First-principles data

BeCu2SiTeSe3 [P1] | GGA-PBEsol | D_calc 5.321 g/cm^3 | mean nearest-neighbor separation 2.309 angstrom | unit-cell edge length a 5.522 angstrom | length of lattice vector b 5.560 angstrom | length of lattice vector c 6.613 angstrom | average of the 4 shortest interatomic distances from the Cu site 2.427 angstrom
CrCo [Pm-3m] | GGA-PBEsol (remark: doubtful) | D_calc 8.322 g/cm^3 | mean nearest-neighbor separation 2.432 angstrom | unit-cell edge length a 2.808 angstrom | average of the 8 shortest interatomic distances from the Co site 2.432 angstrom
LuGe3O6H3 [R3m] | r²SCAN | D_calc 4.338 g/cm^3 | mean nearest-neighbor separation 1.410 angstrom | unit-cell edge length a 11.64 angstrom | length of lattice vector c 4.812 angstrom | average of the 6 shortest interatomic distances from the Lu site 2.244 angstrom
NbIrCo [P6_3/mmc] | r²SCAN | D_calc 13.79 g/cm^3 | mean nearest-neighbor separation 2.519 angstrom | unit-cell edge length a 4.232 angstrom | length of lattice vector c 5.345 angstrom | average of the 14 shortest interatomic distances from the Ir site 2.769 angstrom
Pt2SiSn [Fdd2] | GGA-PBEsol | D_calc 12.70 g/cm^3 | mean nearest-neighbor separation 2.512 angstrom | unit-cell edge length a 10.78 angstrom | length of lattice vector b 13.59 angstrom | length of lattice vector c 7.665 angstrom | average of the 6 shortest interatomic distances from the Si site 2.511 angstrom
LiNbSe3 [R-3] | GGA-PBEsol | D_calc 5.222 g/cm^3 | mean nearest-neighbor separation 2.501 angstrom | unit-cell edge length a 6.407 angstrom | length of lattice vector c 18.07 angstrom | average of the 4 shortest interatomic distances from the Se site 2.607 angstrom
Sc5P4S [I4/mmm] | r²SCAN | D_calc 3.404 g/cm^3 | mean nearest-neighbor separation 2.618 angstrom | unit-cell edge length a 3.746 angstrom | length of lattice vector c 26.48 angstrom | average of the 6 shortest interatomic distances from the P site 2.645 angstrom
Mg2TiO4 [P4322] | r²SCAN | D_calc 3.559 g/cm^3 | mean nearest-neighbor separation 1.952 angstrom | unit-cell edge length a 5.974 angstrom | length of lattice vector c 8.393 angstrom | average Mg-site bond length (first coordination sphere) 2.038 angstrom; vs experimental value: density = 3.52 g/cm³ (tetragonal), a = 5.977, c = 8.416 Å (powder XRD)
Y2Al3InN6 [P1] | GGA-PBEsol | D_calc 4.744 g/cm^3 | mean nearest-neighbor separation 1.976 angstrom | unit-cell edge length a 5.659 angstrom | length of lattice vector b 5.776 angstrom | length of lattice vector c 5.862 angstrom | average of the 4 shortest interatomic distances from the Y site 2.241 angstrom
Pb5HgO6 [C2/m] | r²SCAN | D_calc 10.39 g/cm^3 | unit-cell edge length a 6.451 angstrom | length of lattice vector c 6.510 angstrom | average of the 6 shortest interatomic distances from the Pb site 2.650 angstrom
ZrRuSi [Pnma] | r²SCAN | D_calc 7.561 g/cm^3 | mean nearest-neighbor separation 2.569 angstrom | unit-cell edge length a 6.508 angstrom | length of lattice vector b 4.094 angstrom | length of lattice vector c 7.266 angstrom | average of the 4 shortest interatomic distances from the Ru site 2.454 angstrom
ZrSiO4 [Pmmm] | GGA-PBEsol | D_calc 4.812 g/cm^3 | mean nearest-neighbor separation 1.897 angstrom | unit-cell edge length a 2.974 angstrom | length of lattice vector b 6.459 angstrom | length of lattice vector c 6.587 angstrom | average of the 6 shortest interatomic distances from the Zr site 2.033 angstrom; vs experimental value: ZrSiO4 (zircon, I41/amd): density = 4.6 g/cm³ (298 K)
Ni5Cu3 [Cmmm] | r²SCAN | D_calc 9.294 g/cm^3 | mean nearest-neighbor separation 2.465 angstrom | unit-cell edge length a 7.035 angstrom | length of lattice vector b 7.046 angstrom | length of lattice vector c 3.490 angstrom | average of the 12 shortest interatomic distances from the Ni site 2.481 angstrom
MnCo15 [Pm-3m] | r²SCAN | D_calc 8.780 g/cm^3 | mean nearest-neighbor separation 2.422 angstrom | unit-cell edge length a 5.621 angstrom | average of the 8 shortest interatomic distances from the Co site 2.432 angstrom
BaSrGe4 [P2/m] | r²SCAN | D_calc 5.354 g/cm^3 | mean nearest-neighbor separation 2.792 angstrom | unit-cell edge length a 5.277 angstrom | length of lattice vector b 4.187 angstrom | length of lattice vector c 7.237 angstrom | ∠(a, c) of the conventional cell 90.22 deg
HfSeTe [I2_12_12_1] | HSE | D_calc 5.539 g/cm^3 | mean nearest-neighbor separation 2.580 angstrom | unit-cell edge length a 6.316 angstrom | length of lattice vector b 6.519 angstrom | length of lattice vector c 11.22 angstrom | average of the 4 shortest interatomic distances from the Hf site 2.617 angstrom
C4H10N4Se2 [P2_1/c] | HSE06+D3 | D_calc 2.144 g/cm^3 | mean nearest-neighbor separation 1.154 angstrom | unit-cell edge length a 4.940 angstrom | length of lattice vector b 6.093 angstrom | length of lattice vector c 14.64 angstrom | ∠(a, c) of the conventional cell 107.0 deg
Pt2SiGe2 [R3m] | r²SCAN | D_calc 8.979 g/cm^3 | mean nearest-neighbor separation 2.383 angstrom | unit-cell edge length a 3.953 angstrom | length of lattice vector c 46.20 angstrom | average of the 4 shortest interatomic distances from the Pt site 2.452 angstrom
CsSrH3 [Pm-3m], [001] axis strained uniaxially by +2% | GGA-PBEsol | D_calc 3.303 g/cm^3 | mean nearest-neighbor separation 2.604 angstrom | shortest Cs–neighbor distance in the first coordination shell 3.387 angstrom | first-shell Cs bond distance (max.) 3.426 angstrom | mean ε_trans -0.258 %
Hf2RePt [P4/mmm] | r²SCAN | D_calc 17.31 g/cm^3 | mean nearest-neighbor separation 2.834 angstrom | unit-cell edge length a 3.328 angstrom | length of lattice vector c 6.393 angstrom | average of the 8 shortest interatomic distances from the Re site 2.824 angstrom
Cd2ZnS3 [I4/mmm] | r²SCAN | D_calc 5.603 g/cm^3 | mean nearest-neighbor separation 2.589 angstrom | unit-cell edge length a 3.793 angstrom | length of lattice vector c 15.91 angstrom | average of the 6 shortest interatomic distances from the Zn site 2.636 angstrom
Hg2Ge2PAs3 [C2], C2 ordered phase, 42% dissimilar pairs | r²SCAN | D_calc 6.752 g/cm^3 | mean nearest-neighbor separation 2.453 angstrom | unit-cell edge length a 8.373 angstrom | length of lattice vector b 11.26 angstrom | length of lattice vector c 8.373 angstrom | ∠(a, c) of the conventional cell 90.30 deg
sigma-Ni2P2O7 | r²SCAN (remark: not the ground state) | D_calc 4.277 g/cm^3 | mean nearest-neighbor separation 1.616 angstrom | unit-cell edge length a 4.458 angstrom | length of lattice vector b 9.862 angstrom | length of lattice vector c 5.188 angstrom | ∠(a, c) of the conventional cell 97.32 deg; vs experimental value: a = 4.475, c = 5.212 Å (diffraction, on the paper's own axes); Ni2P2O7 (β, C2/m): density = 4.1698 g/cm³ (single crystal, 853 K, X-ray density, high-temperature Weissenberg X-ray)
In2CoNiSn2 [R3m] | r²SCAN | D_calc 8.331 g/cm^3 | mean nearest-neighbor separation 2.653 angstrom | unit-cell edge length a 4.350 angstrom | length of lattice vector c 21.34 angstrom | average Sn-site bond length (first coordination sphere) 2.838 angstrom